DFT results

r2SCAN+D3(BJ) predicts that antimonselite (Sb2Se3) ((100) in-plane biaxial strain of -1.5%) has a theoretical min. direct gap of 1.080 eV. As measured, unstrained Sb2Se3 (orthorhombic, Pnma) has a smallest direct gap of 1.17 eV (298 K). DFT-LDA predicts that S2 Se2 Sn1 Zr1 (P3m1, no. 156) has a theoretical min. direct gap of 1.138 eV. optB88-vdW predicts that Ge3 S2 Se2 Sn1 (Pm, no. 6) ((001) in-plane biaxial strain of +1.6%) has a theoretical min. direct gap of 1.173 eV. HSE06@PBE gives Al1 Ga1 Hf1 Mo1 O8 (Cm, no. 8) ((010) in-plane biaxial strain of +2.4%) a theoretical min. direct gap of 3.796 eV. HSE06 hybrid DFT predicts that O6 Si1 Sn1 Zn2 (R3, no. 146) has a theoretical min. direct gap of 4.425 eV. HSE06@PBE gives Al1 Ge2 Sb1 Se5 (P3m1, no. 156) (ε_biax = +1.6% in the (0001) plane, all other strains zero) a theoretical min. direct gap of 0.850 eV. HSE06@PBE gives hexagonal WO3 (P6/mmm, no. 191) a theoretical min. direct gap of 2.965 eV. In the lab, WO3 (P21/c) shows a smallest direct gap of 3.5 eV (direct optical gap, photoelectrochemical). revTPSS predicts that Al1 Ga3 N4 (Amm2, no. 38) has a theoretical min. direct gap of 2.102 eV. When Al1 Ga3 N4 (alloy, P63mc) is measured, the band gap is 3.95 eV (film, 106 nm, 300 K, spectroscopic ellipsometry). HSE06@PBE predicts that O6 Pt1 Se1 Sr2 (I4/m, no. 87) has a theoretical min. direct gap of 0.886 eV. HSE06 hybrid DFT gives Ga2 In1 N3 (P3m1, no. 156) a theoretical min. direct gap of 1.591 eV. WC predicts that O5 Sn1 W1 (Pm, no. 6) has a theoretical min. direct gap of 0.872 eV. HSE06 hybrid DFT gives Ge-III (remark: doubtful: the step to a band edge, which was taken from another method's bands, may not hold here) a theoretical min. direct gap of 0.762 eV.